First-principles data

Task: estimate the DFT-r2SCAN result for HfNbAg [P4/nmm].
Answer: formation enthalpy -0.08 eV atom⁻¹

Q: What does vdW-DF3-opt1 give for Sc2Ti2Ni7Pd5 [I-42m] (remark: doubtful: it includes the strain energy of another functional's geometry)?
A: The ΔE_mix vs. P4/mmm ScTiPd6 and P4/mmm ScTiNi6 is 45.61 meV per atom.

Q: What does DFT-PBEsol give for neutral H at an interstitial site (H_{i}) in RhAsP [P1] (36-atom simulation cell, with respect to the elemental phases)?
A: The formation energy is 1.02 eV.

Task: estimate the DFT-PBEsol result for PdIn2 [I4/mcm].
Answer: formation enthalpy -0.42 eV atom⁻¹

Q: What does r²SCAN+rVV10 give for K2AuBr5 [C2/m] (remark: doubtful)?
A: The orientationally averaged effective hole mass (harmonic average) is 0.437 m_0.

Task: estimate the DFT-PBEsol result for Sr4SbBr5(0 1 0) surface [C2/m] (4.6 Å thick film).
Answer: calculated smallest direct gap 1.662 eV

Task: estimate the rev-vdW-DF2 result for AgAs2(0 0 1) surface [P2_1/c] (11.6 Å thick film).
Answer: ionisation energy 4.70 eV

Q: What does DFT-PBEsol give for face-centered cubic Co?
A: The density of states within about 0.4 eV of the Fermi energy is 1.115 states/eV per atom, the electron spin polarization in an energy window around E_F is -63.22 % and the largest on-site spin moment is 1.682 μB.
Experiment gives Co (cubic close-packed (fcc), nanocrystalline, Fm-3m) an ordered moment of 1.8 μB (film, 21.6 nm, for Co, 300 K, SQUID magnetometry).

Task: estimate the DFT-HSE06 result for a sheet of SnZnSSe [P3m1] (1 layer).
Answer: CBM effective mass 0.56 m_0

Q: What does DFT-r2SCAN give for FeB [I4_1/amd]?
A: The magnetization M is 0.78 Bohr magnetons per atom.
Experiment gives FeB (FeB type, Pnma) a saturation moment per atom of 0.56 μB (bulk magnetic measurements).

Q: What does r²SCAN+D3(BJ) give for Y4CNSe2 [P2/m]?
A: The density of states within about 0.4 eV of the Fermi energy is 0.247 states/eV per atom.

Task: estimate the DFT-PBEsol result for TiIn3(1 0 0) surface [I4/mmm] (6.2 Å thick film) (remark: doubtful).
Answer: density of states within about 0.2 eV of the Fermi energy 1.068 states/eV per atom